α-quartz SiO2 (P3121): theory against experiment

C12
- calculated, PBE: -1.36 GPa
- calculated, PET-OMat-S (machine-learned potential): 7.16 GPa
- calculated, CHGNet 0.3.0 (machine-learned potential): 8.59 GPa
- calculated, rev-vdW-DF2: 20.53 GPa
- calculated, PBE+D3(BJ): 18.22 GPa
- calculated, rigid-ion Morse (force field): 8.78 GPa
- calculated, r2SCAN: 8.73 GPa
- calculated, BKS (force field): 9.09 GPa
- calculated, PET-OMAD-S (machine-learned potential): 6.66 GPa
- calculated, non-SCC DFTB (tight binding): 1.79 GPa
- calculated, PBEsol: 2.89 GPa
- measured: 7.04 GPa (quartz, single crystal)

C44
- calculated, rev-vdW-DF2: 58.01 GPa
- calculated, PET-OMat-S (machine-learned potential): 54.1 GPa
- calculated, PBEsol: 52.48 GPa
- calculated, PBE+D3(BJ): 57.33 GPa
- calculated, rigid-ion Morse (force field): 49.43 GPa
- calculated, BKS (force field): 50.01 GPa
- calculated, PET-OMAD-S (machine-learned potential): 52.54 GPa
- calculated, PBE: 52.09 GPa
- calculated, r2SCAN: 58.35 GPa
- calculated, CHGNet 0.3.0 (machine-learned potential): 43.4 GPa
- calculated, non-SCC DFTB (tight binding): 46.73 GPa
- measured: 57.94 GPa (quartz, single crystal, constant electric field)
- measured: 58.14 GPa (303 K, resonant ultrasound spectroscopy)
- measured: 58.2 GPa (experiment quoted from Kushibiki et al.)
- measured: 57.8 GPa (quartz, single crystal)

Electronic dielectric constant
- calculated, PBE: 2.418
- calculated, PBEsol+D3(BJ): 2.488
- calculated, r2SCAN: 2.38
- calculated, LDA: 2.497
- calculated, PBEsol: 2.481
- measured: 2.4 (α-quartz)

Young's modulus
- calculated, PBE: 89.51 GPa
- calculated, CHGNet 0.3.0 (machine-learned potential): 88.57 GPa
- calculated, BKS (force field): 92.68 GPa
- calculated, MACE-MPA-0 (machine-learned potential): 90.66 GPa
- calculated, rev-vdW-DF2: 96.2 GPa
- calculated, PBE+D3(BJ): 96.48 GPa
- calculated, PET-OMat-S (machine-learned potential): 93.74 GPa
- calculated, PBEsol: 80.65 GPa
- calculated, non-SCC DFTB (tight binding): 71.64 GPa
- calculated, Vashishta (force field): 66.37 GPa
- calculated, rigid-ion Morse (force field): 90.16 GPa
- calculated, r2SCAN: 96 GPa
- calculated, SevenNet-0 (machine-learned potential): 91.7 GPa
- calculated, PET-OMAD-S (machine-learned potential): 85.75 GPa
- measured: 76 GPa (quartz, single crystal, whisker, tensile along whisker axis)

Formation energy
- calculated, SevenNet-0+D3(BJ) (machine-learned potential): -2.869 eV/atom
- calculated, r2SCAN: -3.021 eV/atom
- calculated, LDA: -3.155 eV/atom
- calculated, PBE: -2.793 eV/atom
- calculated, SevenNet-0 (machine-learned potential): -2.838 eV/atom
- calculated, PBEsol: -2.882 eV/atom
- calculated, MACE-MPA-0+D3(BJ) (machine-learned potential): -3.003 eV/atom
- calculated, SevenNet-l3i5 (machine-learned potential): -2.792 eV/atom
- calculated, the RPA on formation and cohesion (on r2SCAN's orbitals): -3.06 eV/atom
- calculated, PBE+D3(BJ): -2.832 eV/atom
- calculated, r2SCAN+U: -3.12 eV/atom
- calculated, r2SCAN+D4: -3.087 eV/atom
- calculated, SevenNet-l3i5+D3(BJ) (machine-learned potential): -2.823 eV/atom
- calculated, MACE-MPA-0 (machine-learned potential): -2.973 eV/atom
- measured: -910.6 kJ/mol, or -3.146 eV/atom (formation enthalpy, 298.15 K, CODATA key value)
- measured: -217 kcal/mol, or -3.137 eV/atom (formation enthalpy, α-quartz, 298 K)
- measured: -910.9 kJ/mol, or -3.147 eV/atom (formation enthalpy, low quartz (α-quartz), 298 K)
- measured: -911 kJ/mol, or -3.15 eV/atom (formation enthalpy, α-quartz, 298 K)

Static dielectric constant
- calculated, PBE: 4.578
- calculated, PBEsol: 4.641
- measured: 4.5 (quartz, at 1.8 GHz)
- measured: 4.52 (quartz)